First-principles data

- monoclinic Bi$_3$SbTe$_6$ (Cm), V$_{\mathrm{Te}}^{×}$ (site 4 of 6), 30 atoms per supercell: PBE+D3(BJ) avg. 1NN radial relaxation around the defect (+ outward, − inward) -0.220 angstrom, largest displacement of a host atom 0.242 angstrom
- rhombohedral Ga$_2$AsBi (R3m): PBE N(E) within ~0.2 eV of E$_F$ 0.093 states/eV per atom
- orthorhombic Mg$_3$NP (Pnma), (100) surface plane, 5.9 Å thick film: PBE CBM depth below vacuum 2.63 eV
- WMo$_2$S$_4$TeSe, nanosheet: rSCAN (remark: doubtful: it includes the strain energy of another functional's geometry) mixing energy relative to isostructural WMo$_2$S$_4$Se$_2$ and WMo$_2$S$_4$Te$_2$ sheets 7.597 meV atom⁻¹
- monoclinic GaAl$_7$P$_8$ (Pm), S$_{\mathrm{P}}$ (site 4 of 6), substitution level 1/16: r²SCAN a-axis length 6.325 angstrom, cell length b 7.759 angstrom, unit-cell edge length c 6.698 angstrom, average bond length at the dopant site (4 nearest neighbors) 2.432 angstrom, relative variation of the volume per atom 0.063 %
- monoclinic Mg$_6$SSe$_2$Te$_3$ (Cm): PBE direction-averaged hole mass m$_h$ (harmonic mean) 0.585 mₑ
- alpha-PbO, nanosheet, 5 monolayers: PBEsol CBM depth below vacuum 2.67 eV
- orthorhombic TaW$_2$Si$_6$ (Fmmm), (001) surface plane, 6.9 Å thick film: PBE mean distance to the closest neighbouring atom 2.556 angstrom, slab thickness d between the centres of the outermost atoms 4.790 angstrom, minimum distance between any two atoms 2.516 angstrom
- WSiC2 (P3m1), neutral C-on-W antisite (site 2 of 2), 32-atom cell: vdW-DF-cx N(E) within ~0.4 eV of E$_F$ 0.300 states/eV per atom
- α-Ta, (110) surface plane, 9.4 Å thick film: PBE N(E) within ~0.2 eV of E$_F$ 1.326 states/eV per atom
- monoclinic TiVCo$_2$Si$_2$ (P2$_1$/m): MACE-MPA-0 (machine-learned potential) formation enthalpy -0.72 eV per atom
- 24H-CdI$_2$, nanosheet, 3 monolayers: optB88-vdW CBM depth below vacuum 4.00 eV
- monoclinic WMoSi$_4$ (C2/m), (100) surface plane, 3.9 Å thick film: PBE N(E) within ~0.2 eV of E$_F$ 1.082 states/eV per atom
- orthorhombic BaCO$_3$ (Pnma): PBE+D3 calculated direct band gap 4.457 eV
- Mn2Sb (P4/nmm), (100) surface, 9.7 Å film: PBEsol (remark: not the ground state) mean distance to the closest neighbouring atom 2.507 angstrom, slab thickness d between the centres of the outermost atoms 7.844 angstrom, minimum distance between any two atoms 2.347 angstrom
- tetragonal Sr$_2$TiSnO$_6$ (I4/m), (100) surface plane, 8.5 Å thick film: PBE surface formation energy 0.95 J/m^2
- wurtzite MgO: PBE calculated largest eigenvalue gap in the neighborhood of the Fermi level 3.411 eV, calculated E$_{gap}$ (HOMO-LUMO) 3.411 eV [lab value: MgO (rock-salt, Fm-3m): band gap = 7.8 eV (approximate)]
- rhombohedral HgZnS$_2$ (R3m), (11$\bar{2}$0) surface plane, 4.0 Å thick film: GLLB-SC calculated energy gap 3.32 eV
- rhombohedral Ga$_3$AlAsSb$_3$ (R3m), Ga$_{\mathrm{Al}}^{×}$, 32-atom supercell, -1.5% in-plane biaxial strain, (0001)-oriented in the ordered crystal's frame: PBEsol calculated E$_{gap}$ (HOMO-LUMO) 0.000 eV
- monoclinic CaZrCo$_4$Si$_4$ (C2/m): MACE-MPA-0 (machine-learned potential) cell volume per atom 14.2 Å^3/atom
- MoB (I41/amd), (110) surface, 5.5 Å film: PBEsol N(E) within ~0.4 eV of E$_F$ 0.551 states/eV per atom
- orthorhombic Li$_4$Fe$_4$PAs$_3$ (Amm2): PBEsol N(E) within ~0.4 eV of E$_F$ 0.575 states/eV per atom
- RuMoIr2Si8 (P2/m, No. 10): PW91 N(E) within ~0.4 eV of E$_F$ 0.376 states/eV per atom
- hexagonal ZnSnN$_2$ (P$\bar{6}$m2), Sn$_{\mathrm{i}}^{×}$, 32 atoms per supercell: PBE largest displacement of a host atom 1.882 angstrom
- MgSnCS (R3m), (11-20) surface, 5.7 Å film: PBE+D3 (remark: doubtful: it includes the strain energy of another functional's geometry) surface formation energy -0.12 J/m^2
- rhombohedral Fe$_2$O$_3$ (R$\bar{3}$c): LDA magnetic moment per atom 0.41 μB/atom [lab value: saturation moment per atom = 0.002 μB (α (hematite), in a saturating field, along perpendicular to [111], weak ferromagnetic moment of canted antiferromagnet)]
- NiAl (R-3m): r²SCAN N(E) within ~0.2 eV of E$_F$ 0.386 states/eV per atom, mean carrier speed at the Fermi energy 6.569 10⁵ m/s
- tetragonal SiS$_2$: PBE formation enthalpy -0.63 eV per atom [lab value: SiS2 (Ibam): formation enthalpy = -250.6 kJ/mol (298 K)]
- spinel CdAl$_2$S$_4$: LDA calculated energy gap 2.36 eV [lab value: CdAl2S4 (I-4): band gap = 3.94 eV (single crystal, 85 K, transmittance and reflectance)]
- rhombohedral Al$_2$AsSb (R3m), Sn$_{\mathrm{Sb}}$, substitution level 1/7: rSCAN (remark: doubtful: it includes the strain energy of another functional's geometry) substitutional energy 1.47 eV
- rhombohedral GaAlNAs (R3m), (11$\bar{2}$0) surface plane, 5.4 Å thick film: PBE CBM depth below vacuum 4.74 eV
- Sn2SiGe3 (P3m1), In substituting for Sn (site 2 of 2), 1 in 8: optB88-vdW N(E) within ~0.4 eV of E$_F$ 0.139 states/eV per atom